Simulation summary

SbAlO3 (R3m)
functional: vdW-DF3-opt2
volume: 11.4 A^3/atom

monoclinic C$_3$HClO$_3$ (No. 14)
functional: evGW0@r2SCAN
theoretical minimum direct band gap: 8.218 eV

orthorhombic CsRbCu$_4$As$_2$ (No. 25)
functional: MACE-MPA-0 (machine-learned potential)
isotropic shear modulus μ (Hill approximation): 15.69 GPa
Hill-averaged Young's modulus: 41.11 GPa
Voigt-Reuss-Hill Poisson ratio ν$_{VRH}$: 0.310
polycrystalline P-wave velocity: 3.318 km s⁻¹
isotropic aggregate V$_S$: 1.740 km s⁻¹
elastic Debye temperature θ$_D$: 198.3 K

reidite (ZrSiO4) (I41/a), at 16 GPa
functional: HSE06
theoretical minimum direct band gap: 6.368 eV
median optical transition energy E$_{med}$: 12.29 eV

Pt (Im-3m)
functional: HSE06
volume: 15.3 A^3/atom
experimental value: Pt (Fm-3m): volume 15.08 Å³/atom (diffraction)

tetragonal Ni$_5$Co$_2$Sn (No. 139)
functional: vdW-DF-cx
net magnetic moment μ: 0.61 μB per atom

rhombohedral HfPd$_4$Sn$_3$ (No. 166), on the lattice of HfPd4Al3
functional: r²SCAN
power reflection coefficient at 589 nm: 53.76 %
n(589 nm): 3.788
extinction coefficient at 589 nm: 3.137
n(193 nm): 2.114
extinction coefficient at 193 nm: 1.927

Mg3ZnSTeSe2 (Amm2), on the lattice of Cd3ZnSTeSe2
functional: PET-OMAD-S (machine-learned potential)
isotropic shear modulus μ (Hill approximation): 16.07 GPa
Hill-averaged Young's modulus: 42.23 GPa
Voigt-Reuss-Hill Poisson ratio ν$_{VRH}$: 0.314
polycrystalline P-wave velocity: 4.125 km s⁻¹
isotropic aggregate V$_S$: 2.147 km s⁻¹
elastic Debye temperature θ$_D$: 238.0 K

monoclinic WAlO$_4$ (No. 12), +2.4% biaxial strain in the (001) plane
functional: GLLB-SC
remark: doubtful
orientationally averaged effective hole mass (harmonic average): 7.013 m0

MoMnRuZn (F-43m)
functional: TM
net magnetic moment μ: 0.23 μB per atom

orthorhombic Ti$_6$MoCu (No. 47)
functional: LDA
theoretical VBM–CBM gap: 0.00 eV

MnGa (I-4m2)
functional: TASK
remark: not the ground state
net magnetic moment μ: 0.00 μB per atom

monoclinic MgCrF$_5$ (No. 15)
functional: HSE06
enthalpy of formation: -3.29 eV/atom

triclinic TiNbPt$_{14}$ (No. 2)
functional: SevenNet-0 (machine-learned potential)
volume: 15.7 A^3/atom

orthorhombic Cd$_5$S$_3$Te$_2$ (No. 44), +1.5% biaxial strain in the (010) plane, other dimensions held
functional: r²SCAN
theoretical VBM–CBM gap: 0.66 eV
experimental value: CdS0.6Te0.4 (alloy): optical gap 1.54 eV (film, direct allowed transition, Tauc plot)

tetragonal SrLi$_4$Ge$_3$ (No. 123)
functional: GGA-PBEsol
volume: 20.3 A^3/atom

rhombohedral Hg$_2$Zn$_2$S$_3$Te (No. 160), -0.5% biaxial strain in the (11-20) plane
functional: GGA-PBEsol
volume: 24.1 A^3/atom

orthorhombic Ir$_4$SiGe (No. 31)
functional: r²SCAN
DOS within ~0.4 eV of E$_F$: 0.486 states/eV per atom

monoclinic C$_2$H$_6$Zn (No. 14), at 0.5 GPa
functional: SCAN+rVV10
theoretical minimum direct band gap: 4.807 eV

LiNbO3-type ZnSnO3 (R3c), +2.4% uniaxial strain along [1-100]
functional: r²SCAN
average electron effective mass: 0.22 m0

orthorhombic Hf$_2$Br$_5$Cl (No. 38)
functional: SevenNet-l3i5 (machine-learned potential)
remark: doubtful: it includes the strain energy of another functional's geometry
enthalpy of formation: -1.48 eV/atom

triclinic Sn$_2$Te$_3$ (No. 1), -0.5% biaxial strain in the (001) plane
functional: HSE06
volume: 33.3 A^3/atom

monoclinic Co$_3$Cu$_2$Al (No. 12)
functional: PBEsol+DMFT
theoretical VBM–CBM gap: 0.00 eV

triclinic C$_8$Br$_8$O$_2$Te$_2$ (No. 2)
functional: r2SCAN+D3(BJ)
volume: 23.5 A^3/atom

orthorhombic Mg$_2$PN$_3$ (No. 36), +2.4% biaxial strain in the (100) plane
functional: GGA-PBEsol
average electron effective mass: 0.37 m0

Li3AsO4 (P-43n), +3% biaxial strain in the (001) plane
functional: LAK
median optical transition energy E$_{med}$: 11.23 eV

cubic Li$_2$CdIn (No. 216)
functional: LDA
volume: 17.5 A^3/atom

cubic TiVFeCo (No. 216), -0.8% biaxial strain in the (001) plane
functional: MACE-MPA-0 (machine-learned potential)
energy difference ΔE with respect to the unstrained lattice: 0.672 meV per atom
average in-plane stress (tensile positive): -1.056 GPa

tetragonal BAl$_4$As$_4$Sb (No. 119)
functional: PET-OMat-S (machine-learned potential)
B$_0$: 69 GPa

trigonal AgCu$_2$Al$_3$ (No. 164)
functional: r²SCAN
volume: 14.1 A^3/atom

orthorhombic V$_2$CuZn (No. 40)
functional: SevenNet-0 (machine-learned potential)
lowest zone-center optical phonon frequency (negative if imaginary): 83.61 cm-1

tetragonal PtNiSi (No. 129)
functional: GGA-PBEsol
second-order elastic constant C$_{33}$: 404.0 GPa
second-order elastic constant C$_{44}$: 69.08 GPa
Voigt-Reuss-Hill Poisson ratio ν$_{VRH}$: 0.357
polycrystalline P-wave velocity: 5.189 km s⁻¹
isotropic aggregate V$_S$: 2.448 km s⁻¹
elastic Debye temperature θ$_D$: 353.1 K